Computed values

1. YSc<sub>2</sub>In<sub>2</sub>N<sub>5</sub> [R3m, rhombohedral]: DFT-PBE direction-averaged hole mass m<sub>h</sub> (harmonic mean) 0.428 m_0
2. cubic AlF<sub>3</sub>, (111) biaxial strain, ε = +1.5%: PBE+D3(BJ) lowest q = 0 optical phonon frequency ν<sub>opt</sub> (minus sign if imaginary) 209.7 cm^-1, orientationally averaged electronic relative permittivity ε<sub>r</sub>,∞ 1.895, zero-frequency electronic refractive index (directional average) 1.377, birefringence (n<sub>e</sub> − n<sub>o</sub>) -0.005; vs measured: unstrained AlF3 (R-3c): refractive index = 1.376
3. ordered In<sub>0.75</sub>Ga<sub>0.25</sub>N [Pm, monoclinic], -0.8% [010] uniaxial strain: DFT-PBEsol cell volume per atom 14.3 Å³/atom
4. ordered Hf<sub>0.25</sub>Zr<sub>0.25</sub>Ti<sub>0.5</sub>O<sub>2</sub> [P-4m2, tetragonal]: SevenNet-l3i5 (machine-learned potential) formation energy per atom -3.10 eV/atom
5. Zn5S3SeTe [Imm2], -1.5% biaxial strain in the (001) plane, other dimensions held: DFT-PBEsol CBM effective mass 0.13 m_0
6. Mo [Fm-3m, cubic]: spline MEAM (force field) cell volume per atom 15.2 Å³/atom; vs measured: Mo (Im-3m): volume = 15.59 Å³/atom (diffraction)
7. HfPdGe [P4/nmm]: DFT-r2SCAN mass density 10.94 g/cc, mean distance to the closest neighbouring atom 2.637 angstrom, a-axis length 4.036 angstrom, cell length c 6.664 angstrom, mean distance d<sub>avg</sub> of the 12 nearest atoms from the Hf site 2.877 angstrom
8. Ti<sub>6</sub>GaPb [P-6m2, hexagonal], +1% [11-20] uniaxial strain: DFT-PBE (remark: doubtful) mean density of states in a window of roughly ±0.2 eV centred on E<sub>F</sub> 0.891 states/eV per atom
9. wurtzite CdS: DFT-HSE06 calculated band gap E<sub>g</sub> 1.86 eV; vs measured: band gap = 2.42 eV (bulk)
10. MgCd<sub>2</sub>Hg<sub>3</sub>Se<sub>6</sub> [P3m1, trigonal]: DFT-PBEsol formation energy per atom -0.48 eV/atom
11. BaTiO<sub>2</sub>S [Pm, monoclinic], -2.4% uniaxial deformation along [010], cell otherwise fixed: DFT-PBE mean distance to the closest neighbouring atom 2.107 angstrom, min. O–1NN distance 1.743 angstrom, distance from O to its farthest first-shell neighbor 1.931 angstrom
12. SrZrO<sub>3</sub> [Cmcm, orthorhombic]: PBE0@PBE calculated min. direct gap 6.198 eV
13. NiSi2 [Fm-3m], -4.5% uniaxial strain along [001], other dimensions held: DFT-PBEsol (remark: without LO-TO splitting) highest optical phonon frequency at Γ 399 cm^-1
14. PdNi<sub>7</sub>Ge<sub>4</sub>Si<sub>4</sub> [Pm, monoclinic]: PET-MAD-S 1.6 (machine-learned potential) cell volume per atom 13.0 Å³/atom
15. AuO<sub>4</sub>I [I-42m, tetragonal]: r2SCAN+rVV10 calculated band gap E<sub>g</sub> 0.00 eV
16. ZnSiN<sub>2</sub> [R-3m, rhombohedral]: TPSS cell volume per atom 8.7 Å³/atom
17. B3 AlP, -1.5% [001] uniaxial strain: LAK strain energy 1.485 meV atom⁻¹, stress along the uniaxial loading direction (positive for tension) -1.498 GPa
18. BiSbTe<sub>3</sub>, sheet: PBEsol+D3 (remark: doubtful) electron affinity 4.30 eV
19. ordered Sn<sub>0.5</sub>Si<sub>0.25</sub>Ge<sub>0.25</sub>O<sub>2</sub> [Immm, orthorhombic], (001) biaxial strain, ε = +1%: DFT-PBE (remark: doubtful) orientationally averaged electronic relative permittivity ε<sub>r</sub>,∞ 4.631, zero-frequency electronic refractive index (directional average) 2.152
20. Na4AsBr [I4/mmm]: vdW-DF-C09 lowest q = 0 optical phonon frequency ν<sub>opt</sub> (minus sign if imaginary) 53.05 cm^-1
21. In<sub>2</sub>GaPAs<sub>2</sub> [P3m1, trigonal]: DFT-HSE06 calculated min. direct gap 0.502 eV
22. LiAlPBr [R3m, rhombohedral]: DFT (LDA) cell volume per atom 22.6 Å³/atom
23. La<sub>2</sub>RuAlO<sub>6</sub> [P4/mmm, tetragonal]: vdW-DF (remark: doubtful) net spin moment 0.04 μB/atom
24. LiCd<sub>2</sub>Al<sub>2</sub> [P4/nmm, tetragonal]: PET-OMAD-S (machine-learned potential) lowest q = 0 optical phonon frequency ν<sub>opt</sub> (minus sign if imaginary) 36.09 cm^-1
25. YScInN<sub>3</sub> [P-3m1, trigonal], ordered, space group P-3m1, 0% unlike pairs: DFT-PBEsol formation energy per atom -1.24 eV/atom
26. ordered PbHf<sub>0.5</sub>Ti<sub>0.5</sub>O<sub>3</sub> [P4mm, tetragonal], (001) biaxial strain, ε = -2%: SCAN calculated min. direct gap 3.105 eV
27. NaBiTe<sub>2</sub> [I4<sub>1</sub>/amd, tetragonal], under +4.5% shear between [110] and [001]: DFT-HSE06 (remark: doubtful: the cells may differ in a second way, such as a distortion that only some of them made, so their differences needn't come from the stated change) calculated min. direct gap 1.041 eV
28. layered LCO [R-3m, rhombohedral], biaxial ε_∥ = +2%, (0001) plane: MACE-MPA-0 (machine-learned potential) strain energy 6.917 meV atom⁻¹, average in-plane stress (σ<sub>xx</sub> + σ<sub>yy</sub>)/2 (tensile > 0) 6.092 GPa
29. chalcopyrite ZnSiAs2 [I-42d]: PET-OMat-S (machine-learned potential) lowest q = 0 optical phonon frequency ν<sub>opt</sub> (minus sign if imaginary) 80.27 cm^-1
30. Janus SnSSe: PBE+D3(BJ) lowest q = 0 optical phonon frequency ν<sub>opt</sub> (minus sign if imaginary) 142.4 cm^-1
31. ordered Sn<sub>0.5</sub>Ge<sub>0.5</sub>O<sub>2</sub> [Pnc2, orthorhombic], (001) biaxial strain, ε = +1.5%: revTPSS (remark: doubtful) direction-averaged hole mass m<sub>h</sub> (harmonic mean) 1.841 m_0
32. VSiC<sub>2</sub> [P6<sub>3</sub>mc, hexagonal], at a pressure of 5 GPa: DFT-PBEsol cell volume per atom 10.6 Å³/atom